Calculated properties

Co4Ga3Ni4O16 (space group P-4m2) | r2SCAN | cell volume per atom: 9.8 A^3/atom
Ba4Be4Ge19 (space group I-43m) | r2SCAN | elastic shear modulus: 55 GPa | E-modulus: 129 GPa
Cu2GeSe4Sr (space group I-42m) | r²SCANh | calculated E_g (direct): 1.24 eV | calculated band gap with SOC: 1.24 eV | D_calc: 5.31 g cm⁻³ | decomposition energy (negative if stable): 47 meV/atom [experimental value: Cu2GeSe4Sr (orthorhombic, Ama2): density = 5.279 g/cm³ (single crystal, from X-ray cell)]
FeIr2Zn2 (space group I4/mmm) | r2SCAN | D_calc: 14.06 g cm⁻³ | decomposition energy (negative if stable): 31 meV/atom | cohesive energy per atom: 4.60 eV/atom | electronic DOS g(E_F): 0.21 per eV per atom
CaZrSb2 (space group P-3m1), (01-12) surface | r2SCAN | γ_surf: 0.74 J m⁻²
Rb2Cr4O7 (space group P21/m) | r2SCAN (remark: the magnetic order is undecided) | maximum local moment m_max: 2.42 μB | μ_0M_s: 0.00 T | energetic preference for ferromagnetism over the lowest-lying alternative ordering: -61 meV per magnetic atom
Ac3GeKTe3 (space group P21/m) | r²SCAN+rVV10 | elastic shear modulus: 24 GPa | E-modulus: 59 GPa
NiRhAl2 (space group Fm-3m) | r2SCAN | magnetization M: 0.00 μ_B/atom
SrMo4Re2Se8 (space group P-1) | r2SCAN | ΔE_f: -0.82 eV/atom
Bi4Mo26Rb (space group P4/mmm) | r2SCAN | magnetization M: 0.00 μ_B/atom
LaMoO5 (space group P21/c) | r2SCAN | cell volume per atom: 16.4 A^3/atom
Ba2Ge3Ru3 (space group P63/mcm) | r²SCAN+rVV10 | calculated E_g: 0.00 eV
B2LaOs2(001) surface (space group I4/mmm) | r²SCAN+rVV10 | γ_surf: 1.46 J m⁻²
GdO(11-20) surface (space group P63/mmc) | r²SCAN+rVV10 | ionization potential: 3.25 eV
Co2IrW (space group Cmcm), dilute limit of Cu doping | r2SCAN | E_sol(Cu): 0.51 eV | Cu solution enthalpy at saturation: 0.51 eV | volume change per Cu solute atom: 1.5 Å³ | heat of solution at saturation minus that from the element: 0.00 eV
La7Nb(211) surface (space group Fm-3m) | LDA | γ_surf: 0.81 J m⁻²
CCaN2 (space group P63/mmc) | r²SCAN+rVV10 | cell volume per atom: 14.3 A^3/atom [experimental value: CCaN2 (R-3m): volume = 14.54 Å³/atom (diffraction)]
AsNiZn (space group P-42m) | r2SCAN | cell volume per atom: 14.6 A^3/atom
quadruple perovskite Cu3LaO12V4 | r2SCAN | ΔE_f: -2.28 eV/atom
GaC2H6TeBr (space group P1) | DD-r²SCANH with spin-orbit coupling | calculated E_g: 3.24 eV
LiN3Si2 (space group Cmc21) | HSE06 | calculated E_g (direct): 6.99 eV | D_calc: 3.01 g cm⁻³ | decomposition energy (negative if stable): -106 meV/atom
AlIn7P8 (space group F-43m) | r²SCAN+rVV10 | D_calc: 4.52 g cm⁻³ | decomposition energy (negative if stable): 9 meV/atom | cohesive energy per atom: 3.56 eV/atom
BrC2Sc3 (space group P-3m1) | r2SCAN | Wulff area ratio A_{hkl}/A_total for the dominant form: 53 % | equilibrium crystal shape (ECS) elongation: 1 | sphericity Ψ of the equilibrium particle shape: 0.71 | formation energy of a 5-nanometer particle: -0.943 eV/atom
B1 FRb, Ba-for-Rb substitution (Ba_Rb) | a hydrogen-like model (on r²SCAN+rVV10's band mass) (remark: a hydrogen-like estimate) | min(E_T − E_V, E_C − E_T) for the deepest defect level in HSE06: 0.19 eV | E_C − E_D of the dopant (HSE06): 0.19 eV